DFT results

[HSE06+D3(BJ)] Hf2TiS4Se2 (Cm): incompressibility = 46 GPa
[rev-vdW-DF2] LiTlS (P4/nmm, no. 129): incompressibility = 27 GPa
[HSE12s] GaIn3N3As (P3m1, no. 156): incompressibility = 116 GPa
[HSE06] HfNb3C4 (Cmmm, no. 65): incompressibility = 310 GPa
[PET-OMat-S (machine-learned potential)] Ca2IrPt3 (R-3m, no. 166): incompressibility = 138 GPa
[HSE06] TiWAlC (P-3m1, no. 164): incompressibility = 181 GPa
[GGA-PBEsol] Hf3Ga5 (Pmmm, no. 47): incompressibility = 116 GPa
[rev-vdW-DF2] Pt3Te4Se2 (R3, no. 146): incompressibility = 53 GPa
[GGA-PBEsol] AlGeP (P3m1, no. 156): incompressibility = 80 GPa
[PET-OMAD-S (machine-learned potential)] Sr6HfO8 (Fm-3m, no. 225): incompressibility = 93 GPa
[MACE-MPA-0 (machine-learned potential)] HfTi3Mo2Pt2 (I4mm, no. 107): incompressibility = 173 GPa
[PET-MAD-S 1.6 (machine-learned potential)] Cu2AlGaI8 (C2, no. 5): incompressibility = 11 GPa
[HSE06] SrFeCoSi2 (I-4m2, no. 119): incompressibility = 80 GPa
[rVV10] ScInSb2Se6 (Pm, no. 6): incompressibility = 36 GPa
[PET-OMat-S (machine-learned potential)] BaPbSe2 (R-3m, no. 166): incompressibility = 41 GPa
[PET-OMAD-S (machine-learned potential)] Cd4MgSe5 (I-4m2, no. 119): incompressibility = 50 GPa
[HSE06] Pt2CuZn (Cmmm, no. 65): incompressibility = 191 GPa
[MACE-MPA-0 (machine-learned potential)] InAl3Sb2As2 (Cm): incompressibility = 53 GPa
[PBE0-1/3] GaAlSSe2 (Cc): incompressibility = 33 GPa
[rVV10] HfTaSe2Te2 (P-3m1, no. 164): incompressibility = 36 GPa
[GGA-PBEsol] CrSi2 (P6_422, no. 181): incompressibility = 211 GPa; vs measured: bulk modulus 172 GPa (single crystal)
[PET-MAD-S 1.6 (machine-learned potential)] La2RhAu (Amm2): incompressibility = 61 GPa
[HSE06+D3(BJ)] Sr4Te2BrCl3 (Cm, no. 8): incompressibility = 37 GPa
[GGA-PBEsol] Al4As3Sb (P-4m2, no. 115): incompressibility = 67 GPa
[GGA-PBEsol] Y2Sc2InN5 (R3m, no. 160): incompressibility = 186 GPa
[PET-OMat-S (machine-learned potential)] Co4Ti3Ni (Im-3m, no. 229): incompressibility = 168 GPa
[rVV10] HfTiSnPtSe8 (P2/m, no. 10): incompressibility = 38 GPa
[GGA-PBEsol] Ba2LaAu (P4/mmm, no. 123): incompressibility = 22 GPa
[HSE06] ZrCdIn2 (P4/mmm, no. 123): incompressibility = 87 GPa
[LDA] ZnAlBS4 (I-4): incompressibility = 71 GPa
[SevenNet-l3i5 (machine-learned potential)] Ba4SbAs3O14 (C2/m, no. 12): incompressibility = 120 GPa
[r²SCAN] MgAg2SiS4 (P-42m): incompressibility = 64 GPa